Simulation summary

With r²SCAN, we obtain for trigonal Mg$_{2}$SrAsP in P$\bar{3}$m1, trigonal (2/2 SL) a theoretical band gap of 1.66 eV.

With r²SCAN+D3(BJ), we obtain for trigonal VSnS$_{3}$Se in P3m1, trigonal a theoretical band gap of 0.00 eV.

Calculations on Al2BP3 in P3m1 with evGW0@r²SCAN yield a theoretical band gap of 1.99 eV.

Calculations on Mg3HgS3Te in Pmm2 with r²SCAN yield a theoretical band gap of 1.19 eV.

With HSE, we obtain for LiBaScSb2 in I-4m2 a theoretical band gap of 0.67 eV.

With HSE, we obtain for GaAl2N3 in Imm2 a theoretical band gap of 4.53 eV. Experiment gives GaAl2N3 (alloy, P63mc) a band gap of 4.87 eV (film, optical transmittance and reflectance).

With PBEsol+SOC, we obtain for MgZn2Te3 in P3m1 a theoretical band gap of 0.94 eV.

With HSE, we obtain for monoclinic Cd$_{2}$ZnMgTe$_{4}$ in Cm, monoclinic (biaxially strained by -1.5% in the (010) plane) a theoretical band gap of 1.97 eV.

With r²SCAN, we obtain for orthorhombic Ga$_{4}$BSb$_{5}$ in Imm2, orthorhombic (at the lattice parameters of Al$_{4}$BSb$_{5}$) a theoretical band gap of 0.19 eV.

With mBEEF, we obtain for half-Heusler IrTiAs in F$\bar{4}$3m, cubic (P = 8 GPa) a theoretical band gap of 1.18 eV.

Calculations on rhombohedral AuRb$_{2}$I in R3m, rhombohedral with PBEsol+D3(BJ)+SOC yield a theoretical band gap of 2.69 eV.

Calculations on SrGaB2S3O3 in P1 with HSE yield a theoretical band gap of 0.00 eV.

Calculations on BaLa2Cu in P4mm with r²SCAN+SOC yield a theoretical band gap of 0.00 eV.

Calculations on trigonal Hf$_{2}$CsN$_{3}$ in P$\bar{3}$m1, trigonal with mBEEF yield a theoretical band gap of 1.43 eV.

Calculations on ScAuSn in P63mc with r²SCAN yield a theoretical band gap of 0.00 eV.

With r²SCANh, we obtain for AlGaP2Te6Se2 in P1 a theoretical band gap of 1.15 eV.

Calculations on tetragonal barium triselenide (BaSe$_{3}$) in P$\bar{4}$2$_{1}$m, tetragonal (at the lattice parameters of BaTe$_{3}$) with HSE yield a theoretical band gap of 1.80 eV. In the lab, unstrained BaSe3 (P-421m) shows a band gap of 1.6 eV (powder, optical absorption edge).

Calculations on tetragonal Ga$_{2}$Se$_{2}$Te in I4$_{1}$md, tetragonal (uniaxial strain ∥ [001]: +1%, transverse dimensions constant) with HSE yield a theoretical band gap of 2.62 eV.

With HSE06+D3, we obtain for orthorhombic Br$_{3}$F in Cmc2$_{1}$, orthorhombic (P = 4 GPa) a theoretical band gap of 2.47 eV.

Calculations on cubic CuIrMo$_{6}$ in Pm$\bar{3}$, cubic with BLYP yield a theoretical band gap of 0.00 eV.

Calculations on triclinic gold(III) bromide (AuBr$_{3}$) in P$\bar{1}$, triclinic (P = 4.5 GPa) with DD-RSH-CAM yield a theoretical band gap of 1.40 eV.

With sX-LDA, we obtain for tetragonal SbNO in P$\bar{4}$, tetragonal a theoretical band gap of 1.82 eV.

Calculations on Tl2H2TeSe in P-1 with HISS yield a theoretical band gap of 1.16 eV.

Calculations on monoclinic BaP$_{3}$ in C2/m, monoclinic (biaxially strained by +1% in the (100) plane) with r²SCAN50 yield a theoretical band gap of 3.25 eV.

Calculations on tetragonal OsKCsO$_{4}$ in I$\bar{4}$, tetragonal with HISS+SOC yield a theoretical band gap of 3.27 eV.

With HISS, we obtain for rhombohedral ZnHg$_{3}$MgTe$_{5}$ in R3m, rhombohedral (uniaxial strain ∥ [11$\bar{2}$0]: +2.4%) a theoretical band gap of 0.77 eV.

With HSE, we obtain for Rb2MoO2S2 in C2/c a theoretical band gap of 3.24 eV.

Calculations on rhombohedral gallium oxide (Ga$_{2}$O$_{3}$) in R$\bar{3}$, rhombohedral (P = 9 GPa) with HSE yield a theoretical band gap of 5.03 eV. Experimentally, Ga2O3 (C2/m) at ambient pressure has a band gap of 4.85 eV (300 K).

Calculations on rhombohedral Al$_{3}$InSb$_{3}$As in R3m, rhombohedral with HSE yield a theoretical band gap of 0.44 eV.

Calculations on Al3Ru2 in P-3m1 (on the lattice of Al3Ni2) with AM05 yield a theoretical band gap of 0.00 eV.

With HSE, we obtain for cubic NbTiK$_{2}$O$_{6}$ in Fm$\bar{3}$m, cubic a theoretical band gap of 0.00 eV.

Calculations on hexagonal barium aluminate (BaAl$_{2}$O$_{4}$) in P6$_{3}$22, hexagonal (uniaxial strain ∥ [1$\bar{1}$00]: +1.5%) with BLYP yield a theoretical band gap of 4.18 eV. Measurements on unstrained BaAl2O4 (P63) find a band gap of 5.8 eV (approximate).